1. Pd6Al (R-3m): r2SCAN meta-GGA calculated band gap 0.00 eV
2. Lu17PdAl6O36 (P1): r2SCAN meta-GGA calculated band gap 1.22 eV
3. Hf3SnO8 (P-1): HSEsol calculated band gap 5.06 eV
4. ordered Ga1.5Al0.5O3 (P-1): HSE06 hybrid DFT calculated band gap 4.69 eV [measured: Ga1.5Al0.5O3 (alloy, monoclinic beta, C2/m): band gap = 5.15 eV (film, XPS energy loss onset)]
5. MnSn2I6 (P-31m): r2SCAN+U+rVV10 calculated band gap 2.30 eV
6. Cd24Be7SnO32 (Cm): HSE06 hybrid DFT calculated band gap 0.53 eV
7. double perovskite Ba2CaTeO6: evGW0 calculated band gap 6.32 eV
8. HoBiTe3 (R3m), start: r²SCAN: GW (G₀W₀@r2SCAN) (remark: 4f levels left out) calculated band gap 1.28 eV
9. orthorhombic La2CoO4 (Cmce): r2SCAN+U calculated band gap 2.50 eV
10. thortveitite-type cadmium pyrovanadate: HSE06 hybrid DFT calculated band gap 3.95 eV
11. Sc3SbTe2 (R-3m): HSE06 with spin-orbit coupling calculated band gap 0.00 eV
12. Er3CuGa3 (C2/m): r2SCAN meta-GGA (remark: 4f levels left out) calculated band gap 0.00 eV
13. Cu2Cd2In (P-3m1): r2SCAN meta-GGA calculated band gap 0.00 eV
14. LiSnCl3 (lithium trichlorostannate) (R3c): HSE06 hybrid DFT calculated band gap 4.59 eV
15. BaGa2As2 (P2_1/c): G0W0 with spin-orbit coupling calculated band gap 1.85 eV
16. ordered Mg0.25Zn0.75Te (I-42m): HSEsol calculated band gap 2.38 eV [measured: Mg0.25Zn0.75Te (alloy, F-43m): band gap = 2.4 eV (UV-vis-NIR transmittance)]
17. Ga5P3Te3 (Pmm2): HSE06 hybrid DFT calculated band gap 0.33 eV
18. In16BAs15 (I-43m): HSE06 hybrid DFT calculated band gap 0.00 eV
19. Pr2Cu5Al5 (Pmmm): r2SCAN meta-GGA (remark: 4f levels left out) calculated band gap 0.00 eV
20. Mg6GaSn2 (P-62m): r2SCAN meta-GGA calculated band gap 0.00 eV
21. Ca8Pt7SiF48 (R-3): r2SCAN0 calculated band gap 6.24 eV
22. wurtsalt ZnZrN2 (P3m1): an optimally tuned hybrid with spin-orbit coupling calculated band gap 3.11 eV
23. CaBiO3 (R3): HSE06 hybrid DFT calculated band gap 2.80 eV
24. BaAg2SiS4 (I222): HSE06 hybrid DFT calculated band gap 1.94 eV [measured: BaAg2SiS4 (I-42m): band gap = 2.2 eV (powder, diffuse reflectance)]